Calculated properties

TiGeRuO6 (P-1) by DFT-r2SCAN → ΔEf -2.10 eV atom⁻¹
TiSi3 (titanium silicide) (Imma) by DFT-r2SCAN → density 3.52 g/cm³, E_hull (compound itself excluded from the hull) 56 meV atom⁻¹, energy of cohesion 5.03 eV atom⁻¹, DOS at the Fermi level 0.22 per eV per atom
Mn5SiO12 (Cmmm) by r2SCAN+U → ΔEf -2.02 eV atom⁻¹
Ta4B3 (tantalum boride) (Pmmn) by DFT-r2SCAN → average volume per atom 12.2 Å³/atom
intermetallic LuTaRu4Sn2 (R-3m), (01-15) slab by DFT-r2SCAN → E_surf 2.22 J/m²
intermetallic YNb2Al4 (I4/mmm) by DFT-r2SCAN → modulus of rigidity 82 GPa, modulus of elasticity in tension 200 GPa
Rb3S2F (R-3c) by derived from G₀W₀@HSE06 → G₀W₀ quasiparticle gap opening relative to HSE06 1.73 eV
Nb3Mn3C (I41md) by DFT-r2SCAN → average volume per atom 14.3 Å³/atom
Ni3VO5 (nickel vanadium oxide) (P-1) by r2SCAN+U → average volume per atom 10.0 Å³/atom
boron monoselenide (R-3m), (0001) slab by r2SCAN+rVV10 → E_surf 0.15 J/m²
tellurium(IV) oxide (P-42_1m) by r2SCAN+D4 → net spin moment 0.00 μ_B/atom
Ta2MoN (Pmma) by DFT-r2SCAN → calculated band gap 0.00 eV
CoFe3In4O12 (cobalt iron indium oxide) (P6_3/mmc) by r2SCAN+U → modulus of rigidity 76 GPa, modulus of elasticity in tension 200 GPa
platinous sulfide (P4_2/mmc) by r2SCAN+rVV10 → net spin moment 0.00 μ_B/atom
barium manganese arsenide (I4/mmm), (001) slab by DFT-r2SCAN → E_surf 0.63 J/m²
perovskite CuSeO3 (Pnma) by r2SCAN+U+rVV10 → average volume per atom 11.4 Å³/atom [experimental value: CuSeO3 (P-1): volume = 13.20 Å³/atom (diffraction)]